Computed values

monoclinic Bi3AsTe3 (P2_1/m) was studied in HSE06+D3, where its calculated band gap equals 0.12 eV.
Within r²SCAN+rVV10, CuCdIn4 (I422) is found to have a density of 8.06 g/cm³, an energy above competing phases of 80 meV/atom, a cohesive energy of 2.63 eV/atom and a states at Fermi level of 0.36 per eV per atom.
Within r²SCAN, the (11-20) surface of NaSrAs (P-62m) (remark: may be polar) is found to have a surface energy of 0.73 J/m².
Within HSE, Mg3ZnSe4 (P-43m) is found to have an energy of formation of -1.27 eV per atom.
Within r²SCAN, the (001) surface of Fe3ZnSb8 (P2/m) is found to have a surface energy of 0.55 J/m².
Within the study of a defect (r²SCAN, against HSE06's band edges), the Cl interstitial in tetragonal SnHgCu2Te4 (I-42m) is found to have a defect's formation energy in mid-gap, under the growth that favours it of 1.90 eV and an interstitial's formation energy in mid-gap, from its element of 0.42 eV.
hexagonal In9Ni2Ba (P6/mmm) was studied in r²SCAN+rVV10, where its net moment equals 0.00 μB per atom.
Within BEEF-vdW, on RPBE's structures, the (111) surface of Zr4Ni2N (Fd-3m) is found to have an adsorption energy of O by BEEF-vdW of -3.03 eV.
Within r²SCAN, the (001) surface of Zr3BSe3 (P21/m) is found to have a work function of 5.01 eV.
Within HSE, tetragonal Sn11CrPb4Te16 (I4/mmm) is found to have a calculated band gap of 0.00 eV.
hexagonal AlGaTe2 (P-6m2) was studied in HSE, where its volume equals 33.6 Å³ per atom.
monoclinic RuTi8La7Sb8O48 (C2) was studied in GGA-PBEsol (remark: the magnetic order is undecided), where its largest atomic moment equals 0.63 μB, its magnetisation equals 0.01 T and its lead of parallel spins over the best other order equals 0.0 meV per magnetic atom.
orthorhombic Cs3OCl (Pnma) was studied in HSE, where its calculated least direct gap equals 2.91 eV and its calculated band gap with spin-orbit coupling equals 2.88 eV.
The (411) face of cubic Pb2K2O3 (I2_13) was studied in r²SCAN+rVV10 (remark: perhaps lowered by a distortion), where its surface energy equals 0.58 J/m².
A dilute Ga solute in ZrSi2-type hafnium disilicide was studied in r²SCAN, where its heat of solution of Ga on Si's site equals -0.18 eV, its heat of solution of Ga on Si's site at saturation equals -0.18 eV and its change of volume by one atom of Ga on Si's site equals 1.7 Å³.
Within r²SCAN0, orthorhombic VHf4Sr23O32 (Cmmm) is found to have an energy of formation of -3.16 eV per atom.
Within r²SCAN, orthorhombic CuK2P (Cmcm) is found to have a density of 2.76 g/cm³, an energy above competing phases of -28 meV/atom and a cohesive energy of 2.68 eV/atom.
CaMn2Bi2 (P21/m) was studied in r²SCAN+rVV10, where its energy of formation equals -0.39 eV per atom.
Within r²SCAN+rVV10, MnTi3Se6 (R-3) is found to have a bulk modulus of 54 GPa.
Within r²SCAN+U+rVV10, monoclinic copper germanate (P2_1/c) is found to have a shear modulus of 74 GPa and a Young's modulus of 197 GPa.
tetragonal ZnLa16Si11 (P-4) (non-spin-polarized) was studied in r²SCAN, where its energy of formation equals -0.70 eV per atom.
Within r²SCAN, against HSE06's band edges, an Ag dopant on an In site in monoclinic In2ZnCu2S5 (Cm) is found to have a defect's deepest level, from the nearer band edge of 0.22 eV, a peak of the defect's emission of 0.84 eV and a defect's classical barrier to capture of 1.78 eV.
Within r²SCAN, tetragonal Zr20Hf5C25N (I4) (non-spin-polarized) is found to have an energy of formation of -0.97 eV per atom.
Within an estimate of Ce³⁺'s light (PBEsol ΔSCF and a learned potential's force constants), triclinic calcium carbonate (P-1) is found to have an estimated Stokes shift of Ce³⁺ of 0.33 eV and an estimated width of each of Ce³⁺'s two emission bands at 300 K of 240 meV.
Within r²SCAN, the (11-26) face of hexagonal Cu5IrLa3 (P-6m2) is found to have a work function of 3.06 eV.
monoclinic MoSn7O16 (C2) was studied in GGA-PBEsol, where its largest atomic moment equals 0.83 μB, its magnetisation equals 0.00 T, its size of the spin polarisation at Fermi level equals 0.00 % and its lead of parallel spins over the best other order equals -8 meV per magnetic atom.
Ga2Si2O7 (P21/c) was studied in r²SCAN, where its binding energy of a hydrogen-like donor equals 117.8 meV, its orbital radius of a hydrogen-like donor equals 7.8 Å and its static permittivity that screens a point charge equals 8.0.
Within r²SCAN, trigonal Ti2ZrBa3O9 (P-3m1) is found to have a volume of 13.4 Å³ per atom.
Within r²SCAN+rVV10, tetragonal Ru2CsS2 (I4/mmm) is found to have a net moment of 0.00 μB per atom.
Within r²SCAN, the (11-1) surface of Y16Al15SiO48 (P-1) is found to have a surface energy of 1.42 J/m².
Within RPBE, the (10-11) face of rhombohedral Ga4Ni3Sr3 (R3m) is found to have an adsorption energy of H by RPBE of -0.47 eV, an adsorption energy of CO by RPBE of -1.841 eV and an adsorption energy of H less that of CO by RPBE of 1.37 eV.
MgCoGe2O6 (C2/c) was studied in r²SCAN+U, where its density equals 4.91 g/cm³ and its energy above competing phases equals 8 meV/atom.